First-principles data

L12 Ni3Fe [Pm-3m], at 2.5 GPa by LDA -> magnetic moment 1.15 μ_B/atom; vs measured: Ni3Fe (Pm-3m) at ambient pressure: saturation moment per atom 1.183 μB (magnetic induction)
AgP<sub>2</sub>BiSe<sub>6</sub>, two-dimensional (2D) nanosheet, strained -1.5% along both in-plane axes by revPBE+D3(BJ) -> direction-averaged hole mass m<sub>h</sub> (harmonic mean) 1.203 m0
TaReB [Fmmm, #69] by PBEsol -> DOS within ~0.2 eV of E<sub>F</sub> 0.603 states/eV per atom
Mg10GaBi [C2] by SevenNet-0 (machine-learned potential) (remark: without LO-TO splitting) -> top zone-centre optical mode 217 cm⁻¹
HfGeSi<sub>2</sub>O<sub>8</sub> [Imm2, #44], (001) biaxial strain, ε = -2% by AM05 -> CBM effective mass 0.40 m0
Ba<sub>2</sub>ZrTiO<sub>6</sub> [P4/mmm, #123] by PW91 -> theoretical minimum direct energy gap 2.267 eV
trigonal selenium [P3<sub>2</sub>21, #154] by PET-OMat-S+D3(BJ) (machine-learned potential) -> frequency of the lowest Γ-point optical mode (negative values denote imaginary frequencies) 114.1 cm⁻¹
ZrNb<sub>2</sub>N<sub>3</sub> [Immm, #71] by PET-MAD-S 1.6 (machine-learned potential) -> volume per atom 11.3 A^3/atom
LaTiTaO6 [Pna21], -1.5% biaxial strain in the (001) plane by PBE -> distance from oxygen to the furthest atom in its first coordination sphere 2.139 angstrom, relative change in the (001) interplanar spacing 1.138 %
orthorhombic palladium monosilicide, (001) biaxial strain, ε = +0.75% by PET-OMAD-S (machine-learned potential) -> strain-induced change in total energy 1.046 meV/atom, avg. in-plane stress (+ = tension) 1.436 GPa
NaAgCl<sub>2</sub> [P-3m1, #164], (0001)-plane biaxial strain: -2.25%, cell clamped out of plane by PBEsol -> CBM effective mass 0.39 m0
1T-tantalum diselenide, (0001)-plane biaxial strain: -3%, cell clamped out of plane by PBE+D3(BJ) -> frequency of the lowest Γ-point optical mode (negative values denote imaginary frequencies) 159.3 cm⁻¹